First-principles data

Q: What does PET-OMat-S (machine-learned potential) give for Al8As3N5 [I-4m2]?
A: The formation energy from the elements is -0.7 eV/atom.

Task: estimate the r2SCAN result for CaIr2As2 [I4/mmm].
Answer: lowest zone-center optical phonon frequency (negative if imaginary) 95.82 cm⁻¹

Q: What does vdW-DF3-opt2 give for BiTeF [P3m1]?
A: The C13 is 25.46 GPa, the C33 is 24.20 GPa, the C44 is 13.31 GPa and the Voigt-Reuss-Hill Poisson ratio ν_VRH is 0.300.

Task: estimate the DD-r²SCANH result for MgZn2O3 [Immm].
Answer: computed band gap Eg 4.4 eV
Experimentally, MgZn2O3 (alloy, P63mc) has a band gap of 3.99 eV (film, optical transmission).

Q: What does HSE06 give for Hf2VMo2 [R-3m]?
A: The B0 is 161 GPa.

Task: estimate the SCAN+rVV10 result for wurtzite beryllium telluride [P63mc] (-1.2% biaxial strain in the (0001) plane).
Answer: strain energy Es 3.090 meV/atom and average in-plane normal stress (+ tensile, − compressive) -1.934 GPa

Task: estimate the PBEsol result for TiCr2 [Fd-3m] (-1.5% biaxial strain in the (001) plane) (remark: without LO-TO splitting).
Answer: top zone-centre optical mode 436 cm⁻¹

Q: What does PBEsol give for Ba2Sr2Zn4Si3Ge [I4mm]?
A: The C44 is 27.00 GPa, the Voigt-Reuss-Hill Poisson ratio ν_VRH is 0.214, the isotropic aggregate VP is 3.999 km s⁻¹, the transverse elastic wave velocity in the polycrystal is 2.413 km s⁻¹ and the Debye temperature from elastic constants is 276.4 K.

Task: estimate the MS-PBEl result for VFeSb [P63/mmc] (remark: doubtful).
Answer: spin polarization near EF 44.77 % and max. atomic spin moment ms 1.002 Bohr magnetons

Q: What does HSE06 give for wurtz-stannite AgCd2GaSe4?
A: The unit cell dimension a is 8.561 Å, the b-axis lattice constant is 7.281 Å, the cell parameter along the c axis is 6.955 Å, the density is 5.503 g/cm^3, the mean NN distance is 2.508 Å and the Ag–neighbour distance averaged over the 4 closest atoms is 2.683 Å.
As measured, AgCd2GaSe4 (Pmn21) has a = 8.405, b = 7.193, c = 6.843 Å (powder X-ray diffraction, on the paper's own axes). As measured, AgCd2GaSe4 (orthorhombic wurtzite superstructure) has a density of 5.763 g/cm³ (calculated from lattice parameters).

Q: What does GLLB-SC give for Ca2SnGeS4 [P2/m]?
A: The hole eff. mass (directional harmonic avg.) is 0.464 m_e.

Q: What does PBEsol give for InAsO2 [R-3m]?
A: The lowest zone-center optical phonon frequency (negative if imaginary) is -46.50 cm⁻¹.